Calculated properties

RbKPdO2 (Imm2) by r²SCAN+rVV10 → volume 16.7 Å³ per atom
Nb1 O4 Tb1 (C2/m) by r²SCAN → energy of formation -3.23 eV per atom
As1 Fe1 O4 (I41md) by r²SCAN+U → calculated band gap 1.17 eV
Al1 Be1 H6 Li2 (P-3) by r²SCAN → energy of formation -0.12 eV per atom
CdP2 (Pna21) by DD-RSH-CAM with spin-orbit coupling → calculated excess of the least direct gap over the band gap by DD-RSH-CAM 0.34 eV
Nb1 Pb1 Rh1 (F-43m) by r²SCAN → density 10.95 g/cm³, energy above competing phases 41 meV/atom, cohesive energy 5.14 eV/atom
CsCd2ScTe4 (P3m1) by r²SCAN → net moment 0.00 μB per atom
NaLaNbMoO6 (P21) by r²SCAN → density 5.88 g/cm³, energy above competing phases 41 meV/atom, cohesive energy 6.21 eV/atom
IrSn (Pm-3m) by PBE → density 14.49 g/cm³, energy above competing phases 331 meV/atom, cohesive energy 5.12 eV/atom, states at Fermi level 1.08 per eV per atom
SiB4CO6 (F-43m) by HSE06 → calculated least direct gap 5.63 eV
AlSCl (Pca21), start: r²SCAN by GW (G0W0 from r²SCAN) → calculated band gap 6.98 eV
Ga1 Gd1 Pd2 (Pnma) by r²SCAN → shear modulus 34 GPa, Young's modulus 93 GPa
F30 Hf5 Mg1 V4 (R-3) by r²SCAN+U → calculated band gap 3.19 eV
Bi1 Cu1 K2 (Cmcm) by r²SCAN+rVV10 → calculated band gap 1.17 eV
Re1 W1 (Pm-3m) by r²SCAN → density 20.03 g/cm³, energy above competing phases 75 meV/atom, cohesive energy 7.69 eV/atom, states at Fermi level 0.78 per eV per atom
Cd1 Na2 O2 (Pbcn) by r²SCAN → energy of formation -1.34 eV per atom
Co1 N4 Zr4 (P4/nmm) by r²SCAN → energy of formation -1.70 eV per atom
Cr1 F4 (I41md) by r²SCAN+U → largest altermagnetic splitting 0.10 eV, mean altermagnetic splitting 0.024 eV, lead of the best altermagnetic order over the best other 5.9 meV per magnetic atom
Mn1 O5 Si2 (C2/c) by HSE06 → calculated least direct gap 5.40 eV, density 4.06 g/cm³, energy above competing phases 95 meV/atom
Ga2 Mg3 Ni2 O8 (C2/m) by r²SCAN+U → energy of formation -2.23 eV per atom
F6 Pb1 Zn1 (R-3) by HSE06 → calculated band gap 4.09 eV
CrB2O6 (I41) by r²SCAN → volume 16.7 Å³ per atom
Mn5Ni6Cu4Sb5 (I-4) by r²SCAN → density 8.65 g/cm³, energy above competing phases 212 meV/atom, cohesive energy 3.69 eV/atom, states at Fermi level 0.30 per eV per atom
Ca1 N2 Si1 (I-42d) by DD-RSH-CAM → calculated band gap 6.25 eV [measured: Ca1 N2 Si1 (orthorhombic, Pbca): optical gap 4.16 eV (powder, diffuse reflection spectrum)]
Gd5 Pd2 (C2/c) by r²SCAN → energy of formation -0.49 eV per atom
Ga1 Li1 O6 Si2 (Ibam) by r²SCAN → energy of formation -2.71 eV per atom
Na1 O3 Ta1 (R-3) by HSE06 → calculated band gap 6.36 eV [measured: Na1 O3 Ta1 (perovskite, Pnma): band gap 4.0 eV (powder, diffuse reflectance)]
Al1 O4 Ta1 (I41md) by r²SCAN → volume 10.3 Å³ per atom [measured: Al1 O4 Ta1 (C2/m): volume 11.73 Å³/atom (diffraction)]
Ba1 Cl2 H2 Sr1 (P4/nmm) by HSE06 → volume 21.6 Å³ per atom
Ag1 Lu2 Na1 Te4 (R3m) by HSE06 → calculated least direct gap 2.25 eV, density 6.60 g/cm³
Sb1 Te1 V6 (Pm-3) by r²SCAN → shear modulus 99 GPa, Young's modulus 253 GPa
Rb1 Se4 Ta2 (P-6m2), no spin by PBE → volume 26.9 Å³ per atom